First-principles data

Q: What does GGA-PBE give for Sc2Mn12P7 (P-6)?
A: The unit-cell edge length a is 9.328 Å and the unit-cell edge length c is 3.430 Å.

Q: What does GGA-PBEsol give for YSc2In2N5 (R3m)?
A: The volume per atom is 12 Å^3/atom.

Task: estimate the GGA-PBEsol result for AuI (F-43m).
Answer: theoretical density 8.323 g/cc, nearest-neighbor distance averaged over all atoms 2.758 Å, unit-cell edge length a 6.370 Å and average Au-site bond length (4 nearest neighbors) 2.758 Å
In the lab, AuI (tetragonal, P42/ncm) shows a density of 8.25 g/cm³.

Q: What does GGA-PBEsol give for PtSn4 (Ccce) (uniaxial [001] strain of +3%)?
A: The volume per atom is 24 Å^3/atom.
Experimentally, unstrained PtSn4 (Ccce) has a volume of 23.39 Å³/atom (diffraction).

Task: estimate the HSE06@PBE result for ilmenite-type LiAsO3 (R-3) (-0.8% (0001) biaxial strain).
Answer: computed band-gap energy 5.7 eV

Task: estimate the SevenNet-0 (machine-learned potential) result for SrAu2S4 (I41/a).
Answer: E_f -0.6 eV per atom

Task: estimate the optB88-vdW result for Ca2ZnN2 (I4/mmm).
Answer: volume per atom 16 Å^3/atom
Measurements on Ca2ZnN2 (I4/mmm) find a volume of 16.26 Å³/atom (diffraction).

Q: What does TPSS give for AuIn4 (Ccce) (remark: doubtful: it includes the strain energy of another functional's geometry)?
A: The E_f is -0.1 eV per atom.

Task: estimate the rev-vdW-DF2 result for hcp Pd (P63/mmc).
Answer: volume per atom 15 Å^3/atom
Measurements on Pd (Fm-3m) find a volume of 14.75 Å³/atom (diffraction).

Task: estimate the PW91 result for a sheet of SrSn3O4 (remark: doubtful).
Answer: ionisation energy 3.2 eV

Task: estimate the GGA-PBE result for AlNbCSi (R3m) (at the lattice parameters of VNbCSi).
Answer: mean density of states in a window of roughly ±0.2 eV centred on EF 0.291 states/eV per atom and mean Fermi velocity ⟨vF⟩ 5.836 10⁵ m/s

Q: What does GGA-PBE give for Sr2RuNbO6 (P4/mcc)?
A: The magnetic moment per atom is 0.1 μ_B/atom.

Task: estimate the PBEsol+D3(BJ) result for 6H-SiC (P63mc symmetry prior to optimization).
Answer: energy difference ΔE with respect to the zincblende phase -1.17 meV per atom

Task: estimate the GGA-PBEsol result for ordered Rb0.5Na0.5MgF3 (P4/mmm).
Answer: E_f -3.3 eV per atom

Task: estimate the GW (G0W0@PBEsol) result for ordered In0.5Al0.5P (P-4m2) (uniaxial [001] strain of +2%).
Answer: computed smallest direct gap 2.376 eV
In experiments on In0.5Al0.5P (zincblende random alloy, F-43m), the smallest direct gap is 2.6 eV (film, low-temperature optical absorption).

Q: What does PW91 give for a sheet of W3S4Se2 (in-plane strain: +3%, biaxial) (remark: doubtful)?
A: The ionisation energy is 5.2 eV.